DFT results

As measured, NaBr (Fm-3m) has a band gap of 7.5 eV (rock-salt, approximate). Within G0W0 from HSE06, rock salt sodium bromide (at the r2SCAN+rVV10 geometry) is found to have a theoretical least direct gap of 7.48 eV.

Measurements on BaEr2CuO5 (Pnma) find a = 12.12, b = 5.613, c = 7.093 Å (diffraction, on the paper's own axes). green phase Er211 was studied in PBE0, where its lattice constant a equals 12.051 Å, its lattice constant b equals 5.610 Å and its lattice constant c equals 7.091 Å.

Within revPBE+D3, α-KLuW is found to have a theoretical band gap of 3.63 eV.

In the lab, PdS2 (Pbca) shows a formation enthalpy of -78 kJ/mol, or -0.27 eV per atom (give or take 0.044, at 298 K). orthorhombic palladium disulfide was studied in vdW-DF-cx, where its formation energy equals -0.31 eV per atom.

In the lab, CoCr2O4 (Fd-3m) shows a band gap of 2.5 eV (single crystal, 10 K, optical conductivity onset from reflectivity). Within HSE06+D3, spinel cobalt chromite (remark: D3 may have made this false) is found to have a theoretical least direct gap of 3.90 eV.

Within PBE0, FeSb2O4 (P42/mbc) is found to have a theoretical least direct gap of 2.80 eV.

Measurements on SiS2 (Ibam) find a = 5.564 Å (structure determination, on the paper's own axes). Within optB88-vdW, orthorhombic silicon disulfide (Ibam, no. 72) is found to have a lattice constant a of 5.480 Å, a lattice constant b of 9.588 Å and a lattice constant c of 5.594 Å.

In the lab, Co3Sn2S2 (R-3m) shows a = 5.368, c = 13.183 Å (shandite, single crystal, hexagonal setting, diffraction). shandite Co3Sn2S2 was studied in r²SCAN, where its lattice constant a equals 5.360 Å and its lattice constant c equals 13.020 Å.

As measured, AuSn4 (Ccce) has a = 6.547, b = 11.757, c = 6.496 Å (X-ray diffraction, on the paper's own axes). eta-AuSn4 (Ccce, no. 68) was studied in r2SCAN+rVV10, where its lattice constant a equals 6.539 Å, its lattice constant b equals 11.780 Å and its lattice constant c equals 6.498 Å.

In experiments on BaMoO4 (I41/a), the bulk modulus is 56 GPa (scheelite, high-pressure synchrotron powder X-ray diffraction). tetragonal barium molybdate was studied in B3LYP, where its bulk modulus equals 56 GPa.

Within r2SCANh, B2 nickel titanium (Pm-3m, no. 221) is found to have a spin moment of Ti of 0.71 μB and a spin moment of Ni of 1.12 μB.

Experimentally, GaN (P63mc) has a = 3.19, c = 5.177 Å (hexagonal, polycrystal, powder X-ray diffraction). GaN (gallium(III) nitride) was studied in optB86b-vdW, where its lattice constant a equals 3.202 Å and its lattice constant c equals 5.221 Å.

Experimentally, Hg7InS6Cl5 (triclinic) has a band gap of 2.54 eV. Hg7InS6Cl5 (P-1, no. 2) was studied in r2SCANh, where its theoretical band gap equals 2.51 eV.

Na2In2GeSe6 (Cc, no. 9) was studied in revPBE+D3, where its formation energy equals -0.66 eV per atom.

Within revPBE+D3, BaNiF4 (Cmc21) (remark: in its own antiferromagnetic order) is found to have a magnetic moment of 0.00 μB per atom.

Experiment gives PtSb2 (Pa-3) a Debye temperature of 325 K (single crystal, 300 K, calorimetric, approximate, heat capacity). pyrite-type platinum diantimonide was studied in OFR2, where its longitudinal speed of sound equals 4.44 km/s, its transverse speed of sound equals 2.53 km/s and its Debye temperature equals 294 K.

In the lab, FeSe (P4/nmm) shows a volume of 19.65 Å³/atom (293 K, diffraction). beta-ferrous selenide (P4/nmm, no. 129) was studied in vdW-DF2, where its volume equals 22.4 Å³ per atom.

Experimentally, Li2O (Fm-3m) has a volume of 8.23 Å³/atom (diffraction). Within RPBE, Li2O (lithia) (Fm-3m, no. 225) is found to have a volume of 8.6 Å³ per atom.

In the lab, MgF2 (P42/mnm) shows a C33 of 201 GPa (single crystal), a C44 of 55.2 GPa (single crystal, 298 K, ultrasonic pulse) and a C66 of 95.7 GPa (sellaite, single crystal). rutile magnesium fluoride (P4_2/mnm, no. 136) was studied in OFR2, where its elastic constant C33 equals 203 GPa, its elastic constant C44 equals 55.7 GPa and its elastic constant C66 equals 101 GPa.

In experiments on GdAs (Fm-3m), the formation enthalpy is -74.4 kcal/mol, or -1.61 eV/atom (NaCl structure). NaCl-type gadolinium arsenide was studied in GGA-PBE, where its formation energy equals -1.54 eV per atom.

Experiment gives B2S3 (phase not stated) a band gap of 3.7 eV. Within r2SCAN+D3, monoclinic B2S3 (P21/c) is found to have a theoretical band gap of 2.31 eV.

Experiment gives RbF (Fm-3m) a volume of 22.43 Å³/atom (diffraction). Within HSE, rock salt rubidium fluoride (Fm-3m, no. 225) is found to have a volume of 23.0 Å³ per atom.

Within r2SCANh, Rb2Zn3(SeO3)4 (P2_1/c, no. 14) is found to have a lattice constant a of 14.076 Å, a lattice constant b of 7.078 Å, a lattice constant c of 14.851 Å and a cell angle β of 94.93 degrees.

Within PBE0, Ba4B11O20F (Cmc2_1, no. 36) is found to have a theoretical least direct gap of 7.43 eV.

Experimentally, PbSO4 (Pnma) has a = 8.48 Å (synchrotron powder XRD, on the paper's own axes). anglesite (lead sulphate) (Pnma, no. 62) was studied in B3LYP, where its lattice constant a equals 8.625 Å, its lattice constant b equals 5.597 Å and its lattice constant c equals 7.165 Å.

When Cu2NiSn (Fm-3m) is measured, the volume is 13.26 Å³/atom (diffraction). Within PBE0, L21 Cu2NiSn is found to have a volume of 13.7 Å³ per atom.

GdIn3 (Pm-3m, no. 221) was studied in vdW-DF3-opt2, where its spin moment of Gd equals 7.00 μB.

Within GGA-PBEsol, inverse perovskite lithium barium fluoride is found to have a formation energy of -3.52 eV per atom.

In the lab, CdS (P63mc) shows a volume of 25.12 Å³/atom (diffraction). wurtzite cadmium(II) sulfide was studied in vdW-DF-cx, where its volume equals 24.9 Å³ per atom.

Experiment gives Co2MnSi (Fm-3m) a formation enthalpy of -169 kJ/mol (at 298 K, by direct synthesis calorimetry). L21 Co2MnSi was studied in HSEsol, where its formation energy equals -0.43 eV per atom.

In the lab, Tb3Fe5O12 (Ia-3d) shows a volume of 12.02 Å³/atom (diffraction). Tb3Fe5O12 (terbium iron garnet) (Ia-3d, no. 230) was studied in HSEsol, where its volume equals 11.6 Å³ per atom.

Experiment gives Ba2In2Se5 (Pbca) a = 12.225, b = 13.657, c = 13.182 Å (diffraction, on the paper's own axes). Ba2In2Se5 (Pbca, no. 61) was studied in vdW-DF-cx, where its lattice constant a equals 12.200 Å, its lattice constant b equals 13.579 Å and its lattice constant c equals 13.074 Å.